At the DFT-PBEsol level, alpha-GeTe ((0001)-plane biaxial strain: -3%) shows a (0001) out-of-plane strain of 2.924 %.
At the DFT-PBEsol level, rock-salt CNb in Fm-3m, no. 225 shows a mean density of states in a window of roughly ±0.2 eV centred on E$_F$ of 0.360 states/eV per atom, a ⟨v$_F$⟩ of 8.203 10⁵ m/s, a G$_{Hill}$ of 222.4 GPa, a Young's modulus (Voigt–Reuss–Hill average) of 542.2 GPa, an elastic stiffness constant C$_{11}$ of 721.6 GPa and an elastic stiffness constant C$_{12}$ of 121.7 GPa. Experiment gives it a shear modulus of 188 GPa (B1, 300 K), a Young's modulus of 580 GPa, a C11 of 620 GPa (rock salt, single crystal) and a C12 of 200 GPa (rock salt, single crystal).
According to MACE-MPA-0 (machine-learned potential), rock-salt ILi (uniaxially strained by -1% along [001]) has an elastic strain energy of 0.202 meV per atom and a σ$_{uniaxial}$ (tensile > 0) of -0.237 GPa.
At the GFN1-xTB (tight binding) level, zinc-blende Si$_{0.5}$Ge$_{0.5}$ in F-43m, no. 216 (pressure: 2 GPa) (remark: doubtful: the gap is so narrow that the bands may be inverted) shows a hole conductivity effective mass (directional harmonic mean) of 0.216 m₀.
According to PET-OMAD-S (machine-learned potential), AlCuTi$_2$ in P4/mmm, no. 123 (remark: without LO-TO splitting) has a highest Γ-point phonon frequency of 310 cm⁻¹.
According to DFT-PBEsol, AlB2-type NbB2 in P6/mmm has a unit-cell parameter a of 3.094 Å, a lattice constant c of 3.290 Å, a theoretical density of 6.970 g/cm³, a ⟨d$_{NN}$⟩ of 2.001 Å and a mean Nb–neighbor distance (12 nearest neighbors) of 2.429 Å. In the lab, it shows a = 3.089, c = 3.303 Å (AlB2 type (C32), ideal composition, X-ray diffraction) and a density of 6.97 g/cm³ (hexagonal).
According to DFT-PBEsol, GeMoTi in P3m1, no. 156 has a mean atomic volume of 16.1 Å³ per atom.
According to DFT-PBEsol, CaCd$_2$P$_2$ in P-3m1, no. 164 ((0001)-plane biaxial strain: +1.2%) has a mean atomic volume of 22.0 Å³ per atom. In the lab, unstrained CaCd2P2 (P-3m1) shows a volume of 22.28 Å³/atom (diffraction).
According to DFT-PBEsol, frankdicksonite (BaF$_2$) (pressure: 6 GPa) has a mean atomic volume of 17.7 Å³ per atom. When BaF2 (Fm-3m) at ambient pressure is measured, the volume is 19.86 Å³/atom (diffraction).
At the revPBE+D3(BJ) level, LaAlGe in I41md shows a mean atomic volume of 22.5 Å³ per atom. In experiments on it, the volume is 23.23 Å³/atom (diffraction).
According to DFT (LDA), Au$_5$Nb$_3$ in Im-3m, no. 229 has a mean density of states in a window of roughly ±0.4 eV centred on E$_F$ of 1.175 states/eV per atom.
At the DFT-PBEsol level, Al$_2$GaSb$_3$ in I-4m2, no. 119 shows a lowest optical-branch frequency at the BZ center (negative for an imaginary mode) of 53.39 cm⁻¹, a mean phonon thermal conductivity κ$_{ph}$ at a temperature of 300 K of 29.96 W/mK, a lattice contribution to the thermal conductivity normal to the c axis at 300 K of 32.20 W/mK and a κ$_l$,avg (300 K, no isotope scattering) of 30.54 W/mK.